Calculated properties

| formula | symmetry | system | measured | theory | remark | result |
|---|---|---|---|---|---|---|
| PtSe4Sn | P2/m | 2D sheet, N = 2 layers | - | r2SCAN+rVV10 | - | E_vac − E_CBM 4.77 eV |
| Bi3S3SbTe3 | - | 2D sheet | - | GGA-PBEsol | doubtful | E_vac − E_CBM 4.97 eV |
| Al2RhRu | Pm | neutral point defect Va_Ru (site 1 of 3), calculated in a cell of 24 atoms | - | GGA-PBE | - | average outward displacement of the defect's nearest neighbors -0.016 Å; largest host-atom relaxation distance 0.030 Å |
| SnPbSi3Ge5 | Cm | - | - | r²SCAN | - | excess enthalpy over a mechanical mixture of Imm2 Sn2Si3Ge5 and Imm2 Pb2Si3Ge5 1.089 meV/atom |
| BInP2 | P-4m2 | - | - | GGA-PBE | - | a 3.593 Å; lattice constant c 5.600 Å |
| Mn4Al11 | P-1 | Fe substituting for Al (site 3 of 6), 1 in 22 | - | RPBE | doubtful: it includes the strain energy of another functional's geometry | substitution energy E_sub 0.59 eV |
| wurtzite BP (10-10) surface | - | film thickness 8.3 Å | - | PBE+D4 | doubtful: it includes the strain energy of another functional's geometry | specific surface energy 1.92 J m⁻² |
| MgNbO6Ta (100) surface | P-421m | film thickness 7.1 Å | - | GGA-PBEsol | - | E_vac − E_CBM 5.14 eV |
| Ca2CuO2Cl2 | I4/mmm | (100) surface, 9.6 Å film | - | r²SCAN | - | electronic DOS in a window of about ±0.2 eV centered on the Fermi energy 0.155 states/eV per atom |
| CuNi2 | P-3m1 | - | - | GGA-PBE | - | ΔEf 0.02 eV atom⁻¹ |
| MgCdI4 | - | sheet | - | GGA-PBEsol | - | E_vac − E_CBM 3.98 eV |
| Sn3GeO8 | P2/m | - | - | GGA-PBEsol | - | ΔEf -1.75 eV atom⁻¹ |
| wurtzite AlSb (11-20) surface | P63mc | film thickness 8.7 Å | - | PBE+D3 | doubtful: it includes the strain energy of another functional's geometry | specific surface energy 0.64 J m⁻² |
| ordered Na0.5Li0.5H | P4/mmm | - | - | GGA-PBEsol | doubtful | ε(0) 88.7 |
| AlB2-type ZrB2 | P6/mmm | neutral B interstitial, 24-atom cell | - | GGA-PBE | - | electronic DOS in a window of about ±0.4 eV centered on the Fermi energy 0.154 states/eV per atom |
| TiPtSi2 | Pmn21 | (010) surface, 16.4 Å film | - | PBE+rVV10L | - | electron work function 4.18 eV |
| CuGeLa3Se7 | P63 | neutral point defect Ge_Se (site 1 of 3), calculated in a cell of 24 atoms | - | GGA-PBE | - | net spin magnetization integrated over the cell 2 Bohr magnetons; maximum local spin moment 0.390 Bohr magnetons |
| NiPdPt2Si4 | Pm | point defect Cu_Ni, on 1 of 4 sublattice sites | - | GGA-PBE | - | substitution energy E_sub 1.14 eV |
| ZrCl3 | P63/mcm | neutral Cl vacancy, 24-atom cell, Zr-rich | - | LDA | doubtful: it includes the strain energy of another functional's geometry | E_f 1.88 eV |
| orthorhombic Ni3Ta (100) surface | - | film thickness 6.4 Å | - | EAM (force field) | - | specific surface energy 2.04 J m⁻² |
| monoclinic GaTe | C2/m | 2D sheet, N = 2 layers | - | PBE+D3(BJ) | - | E_vac − E_CBM 3.91 eV |
| GeO4Ti | Cmmm | neutral point defect Va_Ti, vs. pure elements, 24 atoms/cell | - | MACE-MPA-0 (machine-learned potential) | - | E_f 14.11 eV |
| orthorhombic GeS | Pnma | 2D sheet, 1L | GeS (orthorhombic (GeS-type, Pnma)): ionisation energy = 5.7 eV (photoemission) | rev-vdW-DF2 | - | ionization potential (IP) 5.11 eV |
| N3Sc2Y | P4/mmm | neutral point defect Y_Sc (site 2 of 3), calculated in a cell of 48 atoms | - | GGA-PBEsol | - | average outward displacement of the defect's nearest neighbors 0.068 Å; largest host-atom relaxation distance 0.127 Å |